{"compound": "CuInSiS4", "space_group": "I-4", "method": "HSE06 hybrid DFT", "calculated lowest direct bandgap [eV]": 2.80}
{"compound": "β-BiI", "method": "HSE06 hybrid DFT", "calculated lowest direct bandgap [eV]": 1.25, "expt.": "band gap 0.14 eV (ARPES on cleaved)"}
{"compound": "PbSiO4", "space_group": "I-4, tetragonal", "method": "HSE06 hybrid DFT", "calculated lowest direct bandgap [eV]": 3.99}
{"compound": "CsBaF3", "space_group": "R3c", "method": "HSE06 hybrid DFT", "calculated lowest direct bandgap [eV]": 7.71, "calculated Eg (with SOC) [eV]": 7.57}
{"compound": "rhombohedral Al4C3", "space_group": "R-3m, rhombohedral", "method": "r²SCANh", "calculated lowest direct bandgap [eV]": 2.98, "density [g cm⁻³]": 3.00, "E_compound − E_competing phases [meV/atom]": -237, "expt.": "density 2.99 g/cm³ (hexagonal)"}
{"compound": "NaCl-type RbI", "method": "HSE06 hybrid DFT", "calculated lowest direct bandgap [eV]": 4.84, "expt.": "band gap 6.1 eV (rocksalt)"}
{"compound": "Cs2ZnTe2", "space_group": "Ibam, orthorhombic", "method": "HSE06 hybrid DFT", "calculated lowest direct bandgap [eV]": 3.10, "calculated Eg (with SOC) [eV]": 2.83}
{"compound": "SiPN3", "space_group": "Cc, monoclinic", "method": "HSE06 hybrid DFT", "calculated lowest direct bandgap [eV]": 5.89}
{"compound": "Na3TlF6", "space_group": "P2_1/c, monoclinic", "method": "HSE06 hybrid DFT", "calculated lowest direct bandgap [eV]": 5.56}
{"compound": "OsPS", "space_group": "P2_1/c, monoclinic", "method": "HSE06 hybrid DFT", "calculated lowest direct bandgap [eV]": 2.08, "calculated Eg (with SOC) [eV]": 1.57}
{"compound": "Sr6P3N", "space_group": "Ia-3, cubic", "method": "HSE06 hybrid DFT", "calculated lowest direct bandgap [eV]": 1.53}
{"compound": "Sr2Sc2O5", "space_group": "C2/m, monoclinic", "method": "HSE06 hybrid DFT", "calculated lowest direct bandgap [eV]": 5.29}
{"compound": "Ba2ZnSe3", "space_group": "Pnma", "method": "HSE06 hybrid DFT", "calculated lowest direct bandgap [eV]": 2.65, "calculated Eg (with SOC) [eV]": 2.51}
{"compound": "behoite (Be(OH)2)", "method": "HSE06 hybrid DFT", "calculated lowest direct bandgap [eV]": 7.54}
{"compound": "Mg3Ga2Se6", "space_group": "R3, rhombohedral", "method": "HSE06 hybrid DFT", "calculated lowest direct bandgap [eV]": 2.40, "calculated Eg (with SOC) [eV]": 2.33}
{"compound": "As4S", "space_group": "Pmma, orthorhombic", "method": "HSE06 hybrid DFT", "calculated lowest direct bandgap [eV]": 1.01}